{"formula": "monoclinic Ba2SrWO6", "sg": "C2/m, No. 12", "xc": "SG4", "calculated bandgap energy [eV]": 2.84}
{"formula": "GeH2Br2", "sg": "C2/m", "xc": "rVV10", "volume [Å³ per atom]": 23.3}
{"formula": "hexagonal CaAuAs", "sg": "P-6m2, No. 187", "xc": "mBEEF", "E_form [eV/atom]": -1.02}
{"formula": "orthorhombic FeCo3Ag", "sg": "Cmcm, No. 63", "xc": "PBEsol+DMFT", "largest paramagnetic-state d-shell local moment at long times [Bohr magnetons]": 2.446, "largest instantaneous d-electron local moment [Bohr magnetons]": 2.690}
{"formula": "hexagonal Ge3Sn2C3", "sg": "P-6m2, No. 187", "xc": "LDA", "remark": "doubtful: it includes the strain energy of another functional's geometry", "E_form [eV/atom]": 1.78}
{"formula": "orthorhombic ordered CdS0.25Se0.75", "sg": "Pmm2, No. 25", "xc": "GW (G0W0 from PBE)", "calculated bandgap energy [eV]": 1.29}
{"formula": "tetragonal V2PdCu", "sg": "P4/mmm, No. 123", "xc": "HSE06", "elastic tensor component C13 [GPa]": 133.5, "elastic tensor component C33 [GPa]": 315.4, "elastic tensor component C44 [GPa]": 112.1, "isotropic Poisson ratio (VRH)": 0.334}
{"formula": "trigonal Cu2Ni", "sg": "P-3m1, No. 164", "xc": "r²SCAN+rVV10", "volume [Å³ per atom]": 10.9}
{"formula": "orthorhombic Ti6Co5Ni", "sg": "Immm, No. 71", "xc": "PBEsol", "magnetic moment per atom [μB per atom]": 0.21}
{"formula": "trigonal MgLaNi2Al2", "sg": "P-3m1, No. 164", "case": "at the lattice parameters of MgLaNi2Ga2", "xc": "r2SCAN", "average distance from each atom to its closest neighbor [Å]": 2.594, "avg. NN distance at the Al site (4 neighbors) [Å]": 2.447}
{"formula": "Nb3Co8Pt", "sg": "P3m1", "xc": "PBEsol+DMFT", "largest paramagnetic-state d-shell local moment at long times [Bohr magnetons]": 0.491, "largest instantaneous d-electron local moment [Bohr magnetons]": 1.759, "mass enhancement m*/m": 1.617}
{"formula": "antifluorite Mg2C", "case": "-2.25% (001) biaxial strain, out-of-plane dimension fixed", "xc": "PBEsol+D3(BJ)", "directionally averaged hole effective mass (harmonic mean) [m_0]": 0.704, "strain energy [meV/atom]": 13.26, "direction-averaged in-plane stress σ_ip (positive for tension) [GPa]": -7.550}
{"formula": "Ba2YInAg2S2Se4", "sg": "C2/m", "case": "+1.5% uniaxial strain along [100]", "xc": "HSE06", "electron effective mass [m_0]": 0.24}
{"formula": "monoclinic C2CuN2Se2", "sg": "C2/m, No. 12", "xc": "SOGGA11", "magnetic moment per atom [μB per atom]": 0.00}
{"formula": "orthorhombic ordered Cd0.6Hg0.4S", "sg": "Imm2, No. 44", "case": "under biaxial strain of +1.5% in the (001) plane", "xc": "CHGNet 0.3.0+D3(BJ) (machine-learned potential)", "strain energy [meV/atom]": 1.236, "direction-averaged in-plane stress σ_ip (positive for tension) [GPa]": 0.501}
{"formula": "tetragonal Cu5PtNi2", "sg": "I4/mmm, No. 139", "xc": "LDA (VWN)", "electronic DOS in a window of about ±0.2 eV centered on the Fermi energy [states/eV per atom]": 0.787}
{"formula": "orthorhombic MnBAsO", "sg": "Pmc2_1, No. 26", "case": "at 6 GPa", "xc": "HSE12", "maximum spin magnetic moment on a single atom [Bohr magnetons]": 4.083}
{"formula": "cubic Ba2ReNiO6", "sg": "Fm-3m, No. 225", "xc": "PBEsol", "remark": "doubtful", "avg. NN distance at the Re site (6 neighbors) [Å]": 1.911}
{"formula": "monoclinic Tl2RuCl2Br4", "sg": "C2/m, No. 12", "case": "under biaxial strain of -2.25% in the (010) plane", "xc": "SevenNet-l3i5 (machine-learned potential)", "volume [Å³ per atom]": 30.3}
{"formula": "CSe2", "sg": "P42/mnm", "case": "+2.25% shear strain between [110] and [001]", "xc": "HSE06+D3", "calculated lowest direct bandgap [eV]": 3.259, "strain energy [meV/atom]": -0.093, "shear component of the stress tensor [GPa]": 0.026}
{"formula": "orthorhombic TaSi2", "sg": "Cmcm, No. 63", "xc": "PET-MAD-S 1.6 (machine-learned potential)", "G_Hill [GPa]": 74.93, "polycrystalline Young's modulus (Hill) [GPa]": 193.5, "isotropic Poisson ratio (VRH)": 0.291, "polycrystalline longitudinal sound velocity [km s⁻¹]": 5.330, "transverse wave speed c_T in a polycrystalline solid [km s⁻¹]": 2.894, "Debye characteristic temperature from elastic data [K]": 392.7, "experimental value": "TaSi2 (P6222): Poisson's ratio = 0.19 (295 K, resonant ultrasound), Debye temperature = 465 K (calorimetric, low-temperature specific heat); TaSi2 (P6422): shear modulus = 151 GPa (295 K, resonant ultrasound spectroscopy), Young's modulus = 359 GPa (295 K, resonant ultrasound spectroscopy)"}
{"formula": "cubic EuPd5", "sg": "F-43m, No. 216", "xc": "WC", "magnetic moment per atom [μB per atom]": 1.09}
{"formula": "TiAg3", "sg": "I4/mmm", "xc": "EAM (force field)", "bulk modulus K [GPa]": 108}
{"formula": "tetragonal ordered Mo3Sn0.5Si0.5", "sg": "P4/mmm, No. 123", "xc": "PET-OMAD-S (machine-learned potential)", "elastic tensor component C44 [GPa]": 87.24, "isotropic Poisson ratio (VRH)": 0.404, "polycrystalline longitudinal sound velocity [km s⁻¹]": 5.409, "transverse wave speed c_T in a polycrystalline solid [km s⁻¹]": 2.174, "Debye characteristic temperature from elastic data [K]": 294.4}